First-principles data

HSE06 hybrid DFT predicts that Rb3AgO [#221] has a theoretical lowest direct bandgap of 1.08 eV and a ρ of 3.55 g/cm3. GGA-PBE predicts that LiPd2Cu [#225] has a cell volume per atom of 13.6 Å^3/atom. r²SCAN+rVV10 predicts that Sr2ZrCl8 [#2] has a heat of formation of -2.54 eV/atom. r2SCAN meta-GGA predicts that Ba6Pa2O11 [#1] (treated as non-magnetic) has a ρ of 6.33 g/cm3 and an E_coh of 6.24 eV/atom. r2SCAN meta-GGA predicts that MnCo4Ga [#156] has a largest local moment of 3.31 μ_B, a magnetisation μ_0M of 1.67 T, an abs(P(E_F)) of 59 % and a FM stabilisation energy against the most favourable competing order of 108 meV per magnetic atom. diffusion Monte Carlo on cohesion (with LDA's fixed nodes, against r²SCAN+rVV10) gives CdCl2-type magnesium chloride a cohesive energy correction ΔE_coh from diffusion quantum Monte Carlo of -0.13 eV/atom. When HfBr4 (cubic, Pa-3) is measured, the density is 4.9 g/cm³ (298 K). HSEsol gives hafnium tetrabromide (HfBr4) [#13] a theoretical lowest direct bandgap of 4.44 eV and a ρ of 4.71 g/cm3. r2SCAN meta-GGA predicts that LuMn2B2 [I4/mmm] has a net spin moment of 0.00 μB per atom. r²SCAN+rVV10 gives TbIn4Te5 [#166] a heat of formation of -0.67 eV/atom. a test of r²SCAN+U's magnetic order (no splitting calculated) gives NiFeIO6 [P42nm] an average altermagnetic spin splitting (HSE06) of 0.000 eV. GGA-PBE gives spinel MgRh2O4 a ρ of 6.09 g/cm3, a decomposition energy (negative if stable) of 23 meV/atom and an E_coh of 4.89 eV/atom. r²SCAN+D4 gives C2O2S3 [#4] a ρ of 1.98 g/cm3 and a decomposition energy (negative if stable) of 247 meV/atom. HSE06 hybrid DFT predicts that LiBaPb2MgF9 [I4mm] has a theoretical energy gap of 6.24 eV. r2SCAN meta-GGA predicts that KPt2Al [#194] has a net spin moment of 0.00 μB per atom. optB86b-vdW predicts that Rb2PdS3 [#11] has a net spin moment of 0.00 μB per atom. r²SCAN+U predicts that MnPd2O6 [#162] (remark: the magnetic order is undecided) has a largest local moment of 2.72 μ_B, a magnetisation μ_0M of 0.33 T and a FM stabilisation energy against the most favourable competing order of 0.3 meV per magnetic atom. r²SCAN+U+rVV10 predicts that Li2VCl4 [Imma] has a largest local moment of 2.48 μ_B, a magnetisation μ_0M of 0.00 T and a FM stabilisation energy against the most favourable competing order of -12 meV per magnetic atom. In the lab, NaFeO2 (Pna21) shows an ordered moment of 4.2 μB (β, for Fe, 290 K). In the lab, NaFeO2 (R-3m) shows a saturation moment per atom of 1.25 μB (in a saturating field, pulsed-field magnetization to 25 T). PBE+U predicts that sodium ferrite (NaFeO2) [#33] has a largest local moment of 3.59 μ_B, a magnetisation μ_0M of 0.00 T and a FM stabilisation energy against the most favourable competing order of -338 meV per magnetic atom. r2SCAN meta-GGA gives Pb3Pa2O8 [#123] a ρ of 8.53 g/cm3 and an E_coh of 6.02 eV/atom. HSE06 hybrid DFT predicts that Li2MnCrO4 [#15] has a theoretical lowest direct bandgap of 3.36 eV and a ρ of 4.32 g/cm3. r2SCAN meta-GGA gives Hf4CuZn2 [#65] a ρ of 12.04 g/cm3, a decomposition energy (negative if stable) of 65 meV/atom, an E_coh of 4.75 eV/atom and a DOS at the Fermi level of 0.86 per eV per atom. r2SCAN meta-GGA predicts that CoRh2Se4 [#227] has a theoretical lowest direct bandgap of 0.46 eV. GGA-PBE predicts that CaMgCu [Pnma] has a ρ of 3.08 g/cm3, an E_coh of 2.45 eV/atom and a DOS at the Fermi level of 0.53 per eV per atom. r2SCAN meta-GGA predicts that ordered Ba0.45Sr0.55O [#166] has a bulk modulus B_0 of 84 GPa.